Simulation summary

compound & space group & system & theory & remark & result & expt. \\
\hline
CaTlFeF6 & P-31c & - & r2SCAN & - & magnetic moment 0.56 μB/atom & - \\
RuCo2PtSi8 & P2/m & - & PBE & - & average DOS within approximately ±0.4 eV of the Fermi level 0.348 states/eV per atom & - \\
PtSnS & P213 & +3.38% shear strain between [110] and [001] & PBEsol & - & strain-induced change in total energy 3.862 meV per atom; σ_shear 1.929 GPa & - \\
A15 Ti3Pt & - & - & r2SCAN & - & average DOS within approximately ±0.2 eV of the Fermi level 1.168 states/eV per atom & - \\
In3Ga2AlN6 & Cm & at 8 GPa & HSE06@PBE & - & calculated Eg (direct) 1.787 eV & - \\
ordered MoSe1.25S0.75 & Cm & +0.5% uniaxial strain along [010] & rev-vdW-DF2 & doubtful & conduction-band effective mass 0.65 m0 & - \\
CaAl2TiO6 & I-42m & - & RPBE & - & harmonic average of the effective mass of holes over crystal directions 1.084 m0 & - \\
La3YO6 & Cm & -1% biaxial strain in the (001) plane & PBEsol & - & cell volume per atom 15.1 Å3/atom & - \\
Sn3Se2O4 & C2 & - & PBE & - & conduction-band effective mass 0.28 m0 & - \\
HfZrTiSiO8 & I-4m2 & +1.6% biaxial strain in the (001) plane & PBE & - & strain-induced change in total energy 5.817 meV per atom; mean in-plane stress σ∥ (positive = tensile) 5.095 GPa & - \\
ordered Ge0.4Si0.6 & R3m & +2.4% shear strain between [11-20] and [0001] & PET-MAD-S 1.6 (machine-learned potential) & - & strain-induced change in total energy 1.584 meV per atom; σ_shear 1.011 GPa & - \\
HfMoO5 & Pm & - & PBE & - & cell volume per atom 13.9 Å3/atom & - \\
Zn2ScAl3O8 & R-3m & -0.8% biaxial strain in the (0001) plane & HSE06 & - & calculated bandgap energy 5.44 eV & - \\
wurtzite Si0.5Ge0.5 & P63mc & +4.5% biaxial strain in the (0001) plane & r2SCAN & - & cell volume per atom 23.2 Å3/atom & - \\
InAlSb2 & P-4m2 & at 8 GPa & PBE & - & cell volume per atom 29.1 Å3/atom & - \\
Ge7S3Se4 & R3m & R3m order with 14% unlike pairs & PBEsol & - & E_f -0.26 eV atom⁻¹ & - \\
NbW2S5Se & - & 2D sheet & PBE & - & average DOS within approximately ±0.2 eV of the Fermi level 0.356 states/eV per atom & - \\
β-TaNO & P21/c & -1.2% uniaxial strain along [001] & PBE & - & cell volume per atom 10.8 Å3/atom & unstrained TaNO (P21/c): volume = 10.66 Å³/atom (diffraction) \\
ZrTaNbVC4 & R3m & +3% biaxial strain in the (0001) plane, other dimensions held & PBEsol & - & mean nearest-neighbour (NN) spacing 2.235 Å; d_min(Zr–first shell) 2.314 Å; longest Zr bond length in the first coordination shell 2.346 Å & - \\
Ge7Si & R3 & - & LDA & - & average DOS within approximately ±0.2 eV of the Fermi level 0.171 states/eV per atom & - \\
ZrSiO4 & F-43m & - & GW (G0W0@PBE) & - & calculated bandgap energy 7.00 eV & ZrSiO4 (phase not stated): band gap = 6.5 eV (approximate) \\
TaVO4 & P-421m & spins ferromagnetic & r2SCAN+rVV10 & doubtful: it includes the strain energy of another functional's geometry & E_f -3.01 eV atom⁻¹ & - \\
Cu2ZnTiSe4 & I-42m & - & PBE & without LO-TO splitting & highest Γ-point phonon frequency 305 cm⁻¹ & - \\
CeOTe & F-43m & - & HSE06 & - & calculated Eg (direct) 1.699 eV & - \\